DFT results

DFT (PBE) predicts that Pb₃Zr₂TiO₉ [Amm2, #38] (at 4 GPa) has a reciprocal of the direction-averaged inverse hole effective mass of 0.555 m_e. PET-OMAD-S (machine-learned potential) gives ordered W₀.₅Mo₁.₅N [Cm, #8] (-4.5% biaxial strain in the (001) plane) an elastic strain energy of 74.27 meV/atom and a ⟨σ∥⟩ (tension positive) of -24.41 GPa. GW (G0W0 from LDA) gives NaCl-type sodium bromide a calculated lowest direct bandgap of 6.519 eV. In the lab, NaBr (Fm-3m) shows an optical gap of 6.7 eV (lowest absorption peak). PET-OMat-S (machine-learned potential) gives Si3GeSn2 [Imm2] (+1% uniaxial strain along [010]) an atomic volume of 25.9 A^3/atom. PET-OMat-S (machine-learned potential) gives Hf₃P₂S₃ [P6̄2m, #189] (remark: without LO-TO splitting) a top zone-centre optical mode of 396 cm-1. EAM (force field) gives hcp silver an atomic volume of 17.1 A^3/atom. As measured, Ag (P63/mmc) has a volume of 17.81 Å³/atom (diffraction). r2SCAN meta-GGA predicts that ScPb₂TaO₆ [Pmm2, #25] has a ΔEf of -2.58 eV atom⁻¹. DFT (PBEsol) predicts that ordered Mg₀.₅Zn₀.₅O [P3m1, #156] (+1.5% uniaxial strain along [0001]) has an electron effective mass of 0.26 m_e. DFT (PBE) gives Pb₆SnS₇ [R3̄m, #166] (at 4.5 GPa) a unit cell dimension a of 4.130 Å, a unit cell dimension c of 70.84 Å, a D_calc of 7.553 g/cm^3, an average distance from each atom to its closest neighbor of 2.914 Å, a minimum first-shell distance around Pb of 2.927 Å and a longest Pb bond length in the first coordination shell of 2.936 Å. TASK gives ordered GaP₀.₂₅As₀.₇₅ [I4̄2m, #121] (-3% biaxial strain in the (001) plane) a reciprocal of the direction-averaged inverse hole effective mass of 0.175 m_e. DFT-LDA predicts that Cs₂TeSe₂ [Cmc2₁, #36] (-0.8% uniaxial strain along [010]) has an electron effective mass of 0.53 m_e. SevenNet-l3i5 (machine-learned potential) gives ordered Mg₀.₅Hg₀.₅O [P3m1, #156] a single-crystal elastic constant C44 of 21.67 GPa. r2SCAN meta-GGA gives PbSi₃C [C2/m, #12] (remark: doubtful) a DOS near EF (about ±0.2 eV) of 0.197 states/eV per atom. PBE+U predicts that KNa₂CrO₃ [P4₂/mnm, #136] has a ΔEf of -1.68 eV atom⁻¹. DFT (PBEsol) gives LiHS [Ama2] (+2.25% shear strain between [001] and [010]) an elastic strain energy of 0.536 meV/atom and a σ_shear of 0.501 GPa. LAK predicts that rhombohedral LaAlO3 [R-3c] (remark: doubtful: it includes the strain energy of another functional's geometry) has a structural energy difference relative to the Imma form of -0.10 meV/atom. r2SCAN meta-GGA predicts that rock-salt PbSe [Fm-3m] has an atomic volume of 29.2 A^3/atom. Experimentally, it has a volume of 28.45 Å³/atom (120 K, diffraction). DFT (PBE) predicts that B1 gallium phosphide has a bulk modulus K of 88 GPa. Experimentally, GaP (cubic, F-43m) has a bulk modulus of 89 GPa. HSE06@PBE gives SrPbCl₄ [R3̄m, #166] (+1.5% uniaxial strain along [11-20]) a calculated lowest direct bandgap of 5.283 eV. PET-OMat-S (machine-learned potential) gives TaMo₂N₃ [P3̄m1, #164] (at 3 GPa) an atomic volume of 10.3 A^3/atom. DFT (PBE) gives ScInN2 [P3m1] (+3.6% biaxial strain in the (0001) plane, other dimensions held) an average distance from each atom to its closest neighbor of 2.175 Å, a minimum first-shell distance around Sc of 2.136 Å and a longest Sc bond length in the first coordination shell of 2.192 Å. rev-vdW-DF2 gives MoSn₂Se₆ [C2/m, #12] a ΔEf of -0.31 eV atom⁻¹. HSE06@PBE predicts that Al₆PAs₃Sb₂ [Pmm2, #25] (-1.2% uniaxial strain along [010]) has a calculated VBM–CBM gap of 1.38 eV. DFT (PBE) gives orthorhombic CaCl2 [Pnnm] (-1.2% biaxial strain in the (010) plane) (remark: doubtful: the cell may not be fully relaxed) a softest optical mode frequency at q = 0 (negative if unstable) of 23.98 cm-1, a one-third of the trace of the high-frequency dielectric tensor of 2.752 and a long-wavelength index of refraction (isotropic average) of 1.659. In the lab, unstrained CaCl2 (hydrophilite, Pnnm) shows a refractive index of 1.605 (at 589 nm).